At the HSE06 level, triclinic cobalt aluminum indium oxide (Co2AlInO8) (space group P-1) (spins ferromagnetic) shows a calculated band-gap energy of 0.00 eV.
At the PBEsol level, hexagonal uranium rhenium boride (UReB3) (space group P63/mmc) (+3.6% biaxial strain in the (0001) plane) (remark: without LO-TO splitting) shows an ω_max(Γ) of 858 cm⁻¹.
At the PBEsol level, monoclinic Ca2Pd6Ga intermetallic (space group C2/m) (-2% uniaxial strain along [100]) shows a volume of 17.5 Å³/atom.
At the PBEsol level, KBrCl6 (space group C2/m) (+1.5% shear strain between [100] and [010]) (remark: doubtful: it relaxed to a cell whose proportions differ from the given one's by over 8%) shows an elastic strain energy of 0.061 meV per atom and a shear stress of 0.050 GPa.
At the PBEsol level, MnZn2 (space group P4/mmm) (remark: not the ground state) shows a lowest ω_opt(Γ) (< 0 if imaginary) of 42.05 cm⁻¹.
At the WC level, monoclinic YHfFe2CGe2 (space group Cm) (at 2.5 GPa) shows an electronic density of states near the Fermi level (within about 0.2 eV) of 0.510 states/eV per atom.
According to HLE17, trigonal PdCo2PtSn2 intermetallic (space group P3m1) has a calculated band-gap energy of 0.00 eV.
At the r2SCAN level, cubic Cd2Pb intermetallic (space group Fm-3m) (on the lattice of Mg2Pb) (remark: without LO-TO splitting) shows an ω_max(Γ) of 110 cm⁻¹.
According to r2SCAN, orthorhombic W (space group Cccm) has a volume of 16.3 Å³/atom. When W (Im-3m) is measured, the volume is 15.85 Å³/atom (298 K, diffraction).
At the rev-vdW-DF2 level, Hf2Sn3Se10 (space group C2/m) (-1.5% biaxial strain in the (001) plane) shows a volume of 25.4 Å³/atom.
At the PBEsol level, rhombohedral Mg7S5SeTe (space group R3m) shows a reciprocal of the direction-averaged inverse hole effective mass of 0.450 m₀.
At the GAM level, monoclinic silver chromium hydride (Ag3CrH6) (space group C2/m) shows a ΔE_f of 0.38 eV/atom.
According to r2SCAN, antiperovskite Cr3SnN has an electronic density of states near the Fermi level (within about 0.4 eV) of 0.546 states/eV per atom and a maximum site-projected spin moment of 2.861 μ_B.
According to MS-PBEl, tetragonal MgZrCuRh intermetallic (space group P-42m) (remark: doubtful: it includes the strain energy of another functional's geometry) has a ΔE_f of -0.42 eV/atom.
According to r2SCAN, 1T-HfS2 (space group P-3m1) (-2% uniaxial strain along [0001]) has a reciprocal of the direction-averaged inverse hole effective mass of 0.770 m₀.
According to MACE-MPA-0 (machine-learned potential), rhombohedral Pt2AgIn4 intermetallic (space group R-3m) (on the lattice of Ni2AgIn4) has an incompressibility of 117 GPa.
At the rev-vdW-DF2 level, monoclinic CdClI (space group P21/m) shows a volume of 31.7 Å³/atom.
At the MS-PBEl level, hexagonal Fe6BSi2 (space group P-62m) (+3% biaxial strain in the (0001) plane) shows an electronic density of states near the Fermi level (within about 0.2 eV) of 0.438 states/eV per atom, a spin polarisation of the electronic states near the Fermi level of -41.92 % and a maximum site-projected spin moment of 2.303 μ_B.
At the vdW-DF-cx level, tetragonal strontium rhodium iridium germanide (SrRhIrGe2) (space group I-4m2) shows a lowest ω_opt(Γ) (< 0 if imaginary) of 127.4 cm⁻¹.
At the HSE06+D3(BJ) level, HfZr2STe5 (space group Cm) (+0.5% biaxial strain in the (001) plane) shows an electronic density of states near the Fermi level (within about 0.2 eV) of 0.100 states/eV per atom.
At the M11-L level, AlPSe (space group P21/m) shows an electron effective mass m* of 0.37 m₀.
At the PET-OMAD-S (machine-learned potential) level, tetragonal Hf2Ir intermetallic (space group I4/mcm) shows a volume of 19.3 Å³/atom.
At the SevenNet-l3i5 (machine-learned potential) level, D022 TaPd3 (space group I4/mmm) (+0.8% uniaxial strain along [100]) shows a volume of 15.7 Å³/atom. Measurements on unstrained TaPd3 (I4/mmm) find a volume of 15.01 Å³/atom (diffraction).
According to WC, TiHg (space group P4/nmm) has an electronic density of states near the Fermi level (within about 0.2 eV) of 1.042 states/eV per atom, a ⟨v_F⟩ of 2.877 10⁵ m/s, a spin polarisation of the electronic states near the Fermi level of 19.55 % and a maximum site-projected spin moment of 0.230 μ_B.